Computed values

tetragonal yttrium chromate(V) [No. 88]
functional: PBE
mean atomic volume: 12.0 Å3/atom
experimental value: YCrO4 (I41/amd): volume 13.17 Å³/atom (diffraction)

tetragonal beryllium sulphate [No. 82]
functional: MACE-MPA-0 (machine-learned potential)
mean atomic volume: 12.4 Å3/atom
experimental value: volume 11.59 Å³/atom (diffraction)

hexagonal AlHgGd [No. 194]
functional: MACE-MPA-0 (machine-learned potential)
mean atomic volume: 23.1 Å3/atom

tetragonal CuLaPS [No. 129]
functional: MACE-MPA-0 (machine-learned potential)
mean atomic volume: 19.5 Å3/atom

wurtzite InP [P63mc]
functional: PBE
mean atomic volume: 26.4 Å3/atom
experimental value: InP (F-43m): volume 25.41 Å³/atom (diffraction)

rhombohedral GaZn4AgOs2 [No. 166]
functional: PBE
mean atomic volume: 14.7 Å3/atom

ZrO2 [P42/nmc]
functional: r²SCAN
mean atomic volume: 11.3 Å3/atom
experimental value: volume 11.13 Å³/atom (diffraction)

TiW2NbSi4 [Pmm2]
functional: LDA
mean atomic volume: 14.6 Å3/atom

trigonal MnPdCo [No. 164]
functional: PBEsol
remark: not the ground state
mean atomic volume: 12.5 Å3/atom

orthorhombic NbLa3O7 [No. 63], uniaxial [100] strain of -3%
functional: MACE-MPA-0 (machine-learned potential)
mean atomic volume: 15.1 Å3/atom
experimental value: unstrained NbLa3O7 (Cmcm): volume 15.01 Å³/atom (diffraction)

HfW3C2 [P63/mmc]
functional: PBEsol
mean atomic volume: 13.2 Å3/atom

HfS2 [Fm-3m]
functional: SevenNet-l3i5 (machine-learned potential)
mean atomic volume: 20.2 Å3/atom